Simulation summary

Within r2SCAN+U, Ti5RuNb18O36 (space group P1) is found to have a B$_0$ of 157 GPa.
A neutral zinc vacancy in Ag$_2$ZnSnTeSe$_3$ (space group Cm) was studied in r2SCAN+rVV10, where its change in total cell magnetization due to one vacancy equals 0.00 Bohr magnetons.
Within r2SCAN+rVV10, a (11$\bar{2}$0)-oriented surface of γ-GaSe is found to have an E$_{surf}$ of 0.84 J m-2.
Within BEEF-vdW, on RPBE's structures, a (03$\bar{1}$)-oriented surface of Cu$_{13}$Ga$_2$ (space group P$\bar{1}$) (remark: relaxed again to a volume 8% larger than its try's) is found to have a ΔE_OH* (BEEF-vdW) of -0.04 eV, a Cl adsorption energy (BEEF-vdW) of -1.04 eV and a difference in adsorption energies (Cl minus OH) at the BEEF-vdW level of -1.00 eV.
Within r2SCAN, MoAlSi (space group P3$_2$12) is found to have a *NH$_3$ adsorption energy ΔE from r2SCAN of -1.28 eV and a r²SCAN relative adsorption energy ΔΔE_ads(H$_2$O − NH$_3$) of 0.472 eV.
InGa$_5$N$_6$ (space group P3m1) was studied in r2SCAN, where its B$_0$ equals 184 GPa.
The (001) surface of NiTeO3 (space group Pnma) was studied in the study of adsorption in HSE06+D4 (starting from r2SCAN's structures), where its ΔE_H* (HSE06+D4) equals 0.65 eV.
A (131)-oriented surface of Sc$_6$SiSe$_5$ (space group C2/m) was studied in r2SCAN (remark: on (131), next to Sc and Si), where its dissociation barrier of adsorbed H$_2$ (r2SCAN) equals 0.57 eV, its r2SCAN H$_2$(g) dissociative chemisorption barrier equals 0.351 eV, its DFT-r2SCAN energy of side-by-side H$_2$ dissociation products equals 0.29 eV and its E$_{TS}$ for H$_2$ dissociation in r2SCAN equals 0.35 eV.
Within r2SCAN, a (121)-oriented surface of olivine-type CaYGaO$_4$ (alternative slab cut) (remark: may be polar) is found to have an E$_{surf}$ of 1.48 J m-2.
Li2ZrTeO6 (space group R3) was studied in r2SCAN, where its volume per atom equals 10.7 A^3/atom. Experimentally, it has a volume of 10.69 Å³/atom (diffraction).
SrAs$_2$O$_6$ (space group P6$_3$/mcm) was studied in r2SCAN, where its B$_0$ equals 125 GPa.
Within r2SCAN+rVV10, Nb$_3$B$_4$ (space group Immm) is found to have a modulus of rigidity of 218 GPa and an E-modulus of 522 GPa.
Mg$_2$ZnN$_2$ (space group I4/mmm) was studied in r2SCAN, where its B$_0$ equals 121 GPa.
pseudowollastonite (CaSiO$_3$) (space group C2/c) was studied in DD-r2SCANH, where its calculated energy gap equals 8.64 eV.
Within r2SCAN+rVV10, BaSrCaMoO$_6$ (space group F$\bar{4}$3m) is found to have a mass per unit volume of 5.32 g/cm^3, an energy relative to competing phases of 38 meV per atom and an E$_{coh}$ of 5.90 eV/atom.
Within r2SCAN, interstitial Na in RbFe2P2 (space group I4/mmm) is found to have a volume occupied by a single inserted Na atom of 28.3 Å³ and a net spin moment change of the simulation cell after inserting one sodium atom of 0.00 Bohr magnetons.
A (101)-oriented surface of alpha-Ta$_5$Si$_3$ (space group I4/mcm) was studied in the study of adsorption in HSE06+D4 (starting from r2SCAN's structures), where its ΔE_H* (HSE06+D4) equals -1.24 eV.
Within DD-r2SCANH with spin-orbit coupling, Ca$_2$Pt$_3$O$_8$ (space group R$\bar{3}$m) is found to have a calculated energy gap of 3.41 eV.
FeB-type LaSi (space group Pnma) was studied in r2SCAN, where its maximum local magnetic moment equals 0.08 Bohr magnetons, its J$_s$ equals 0.00 T, its unsigned degree of spin polarisation at E$_F$ equals 0.00 % and its E(lowest non-FM order) − E(FM) equals -7 meV per magnetic atom.
Heusler ScNi$_2$Ga was studied in r2SCAN+rVV10, where its B$_0$ equals 151 GPa.
Within the study of a defect (r2SCAN, against HSE06's band edges), magnesium on a lattice site in gamma-B is found to have a ΔE$_f$ of the defect at midgap under optimal growth conditions for its formation of 4.01 eV.
Within HSE06, BiTa$_7$O$_{19}$ (space group P$\bar{6}$c2) is found to have a calculated minimum vertical gap between the valence and conduction bands of 4.52 eV.
Within r2SCAN, the (001) surface of NaV3O7 (space group C2) is found to have an E$_{surf}$ of 0.89 J m-2.
rock salt CeTe was studied in r2SCAN+rVV10, where its mass per unit volume equals 6.76 g/cm^3, its energy relative to competing phases equals -91 meV per atom, its E$_{coh}$ equals 5.11 eV/atom and its density of states at the Fermi level equals 1.01 per eV per atom.